Calculations on monoclinic Ge₄SSe₃ (Pm) with DFT-LDA yield an atomic volume of 20.7 Å³ per atom. Calculations on stannite Cu2ZnGeSe4 (I-42m) (at 4 GPa) with DFT (PBEsol) yield an atomic volume of 20.4 Å³ per atom. When Cu2ZnGeSe4 (I-42m) at ambient pressure is measured, the volume is 21.73 Å³/atom (diffraction). With DFT (PBE), we obtain for monoclinic Bi₂Ni₃Sn₂ (Cm) (uniaxially strained by +1% along [100]) an atomic volume of 20.5 Å³ per atom. With DFT (PBEsol), we obtain for orthorhombic GeNi₄Si (Pmc2₁) ((100) biaxial strain, ε = -0.8%) an atomic volume of 11.0 Å³ per atom. Calculations on monoclinic HfS₈Ti₂Zr (P2/m) with PBE+D3(BJ) yield an atomic volume of 19.9 Å³ per atom. With PET-MAD-S 1.6 (machine-learned potential), we obtain for orthorhombic MoSi₆W₂ (C222) ((001) biaxial strain, ε = +1.6%) an atomic volume of 13.6 Å³ per atom. With DFT (PBEsol), we obtain for rutile F₂Mg (P4₂/mnm) an atomic volume of 10.9 Å³ per atom. Experimentally, it has a volume of 10.87 Å³/atom (diffraction). Calculations on tetragonal HgMgS₂ (P4̄m2) ((001) biaxial strain, ε = -3.6%) with DFT (PBE) yield an atomic volume of 24.3 Å³ per atom. With PET-OMAD-S+D3(BJ) (machine-learned potential), we obtain for monoclinic S₃SeW₂ (Cm) ((100) biaxial strain, ε = +2%) an atomic volume of 17.6 Å³ per atom. Calculations on hcp Ag (P63/mmc) with GFN1-xTB (tight binding) yield an atomic volume of 18.9 Å³ per atom. In the lab, it shows a volume of 17.81 Å³/atom (diffraction). With PET-OMat-S+D3(BJ) (machine-learned potential), we obtain for tetragonal Se₂Te₃Zn₅ (I4̄m2) (uniaxially strained by +3% along [001]) an atomic volume of 26.1 Å³ per atom. With PET-OMat-S (machine-learned potential), we obtain for GeSi5C2 (R3m) an atomic volume of 15.1 Å³ per atom. Calculations on chalcopyrite AgGaS₂ (I4̄2d) with PET-OMAD-S (machine-learned potential) yield an atomic volume of 21.0 Å³ per atom. In the lab, it shows a volume of 21.30 Å³/atom (diffraction). Calculations on chalcopyrite CuGaSe2 (I-42d) (-0.5% uniaxial strain along [110]) with MACE-MPA-0 (machine-learned potential) yield an atomic volume of 22.7 Å³ per atom. As measured, unstrained CuGaSe2 (I-42d) has a volume of 21.76 Å³/atom (293 K, diffraction). Calculations on rhombohedral Al₃NbNi₃Ti (R3m) with PET-OMat-S (machine-learned potential) yield an atomic volume of 13.8 Å³ per atom. With PET-OMAD-S (machine-learned potential), we obtain for NiWMo2 (Cmm2) (-1.6% uniaxial strain along [100]) an atomic volume of 14.2 Å³ per atom. With r2SCAN meta-GGA, we obtain for In2Ga3As5 (R3m) an atomic volume of 25.0 Å³ per atom. Calculations on VNbO4 (Cmmm) with DFT (PBE) yield an atomic volume of 11.2 Å³ per atom. Calculations on wurtzite AsIn (uniaxially strained by -1% along [11̄00]) with GFN1-xTB (tight binding) yield an atomic volume of 28.0 Å³ per atom. When unstrained AsIn (F-43m) is measured, the volume is 27.79 Å³/atom (diffraction). Calculations on tetragonal BiGaN₂ (P4/mmm) with DFT (PBEsol) yield an atomic volume of 13.6 Å³ per atom. Calculations on trigonal S₃Se₄TeW₄ (P3m1) with PET-OMat-S+D3(BJ) (machine-learned potential) yield an atomic volume of 19.6 Å³ per atom. Calculations on WAl2 (Fm-3m) with DFT (PBEsol) yield an atomic volume of 18.5 Å³ per atom. Calculations on orthorhombic Au₃Co₃Fe₂ (Pmmm) (16 GPa) with DFT (PBE) yield an atomic volume of 12.9 Å³ per atom. With DFT (PBE), we obtain for cubic N₄Sn₃ (I4̄3d) an atomic volume of 15.4 Å³ per atom.